DFT results

Crystal	Space group	Case	Functional	Remark	Result	experiment
BaNiO3	P63mc	(0001) in-plane biaxial strain of +2.25%	AM05	-	theoretical energy gap 1.12 eV	-
C22F14	P21/c	-	HSE12	-	theoretical lowest direct band-gap energy E_dir 1.254 eV; harmonic average of the effective mass of holes over crystal directions 2.701 m_e	C22F14 (P21/c): optical gap 1.78 eV (film, spectroscopic ellipsometry)
CsAg2OCl	P4/mmm	-	MACE-MPA-0 (machine-learned potential)	doubtful: it relaxed to a cell whose proportions differ from the given one's by over 8%	formation energy per atom -0.73 eV/atom	-
ScAl4N5	Immm	-	HSE06	-	theoretical lowest direct band-gap energy E_dir 3.412 eV; harmonic average of the effective mass of holes over crystal directions 0.488 m_e; median ħω of optical transitions 9.972 eV	Al0.8Sc0.2N (alloy, P63mc): band gap 5.0 eV (film, absorption edge from spectroscopic ellipsometry)
PdCoPt4	Pmmm	-	EAM (force field)	without LO-TO splitting	top zone-centre optical mode 213 cm-1	-
Ta2O5	C2/m	+1.6% [001] uniaxial strain	HSE06	-	maximum first-shell Ta–neighbour separation r_max 2.067 angstrom; average transverse strain -0.326 %	-
Au2AsPO8	P-4	-	vdW-DF-cx	-	effective mass of electrons 6.59 m_e	-
TiTa5Ge3	R3	+0.8% biaxial strain in the (0001) plane	r2SCAN	-	length of lattice vector a 5.778 angstrom; c-axis length 16.86 angstrom; mass density 11.96 g/cm³; average nearest-neighbour interatomic distance 2.604 angstrom; shortest Ti nearest-neighbour distance 2.589 angstrom; maximum first-shell Ti–neighbour separation r_max 2.856 angstrom	-
LiIBr2	R-3m	-	PBEsol	without LO-TO splitting	top zone-centre optical mode 228 cm-1	-
BaRuPF	P4/nmm	+1% [100] uniaxial strain	PBEsol+DMFT	-	largest lasting magnetic moment of any d shell in the paramagnetic regime 0.073 μ_B; instantaneous d-shell moment (maximum over sites) 1.423 μ_B; QP mass enhancement 1.099	-
Au2InSn	P4/mmm	same cell size and shape as Au2AgSn	r2SCAN	doubtful	mean Fermi velocity ⟨vF⟩ 9.304 10⁵ m/s	-
Al3GaN4	P3m1	-	MACE-MPA-0 (machine-learned potential)	without LO-TO splitting	top zone-centre optical mode 823 cm-1	-
Zr3Sb4	I4/mmm	-	PBEsol	-	density of electronic states g(E) within roughly 0.2 eV on either side of the Fermi level 0.528 states/eV per atom	-
beta-Al2TiO5	Cmcm	(001) in-plane biaxial strain of +2.4%	r2SCAN	-	mean atomic volume 10.5 Å³/atom	-
Mo2V2STe7	P3m1	-	rev-vdW-DF2	-	theoretical energy gap 0.00 eV	-
BaAu2Si	R3m	-	PBEsol	-	formation energy per atom -0.42 eV/atom	-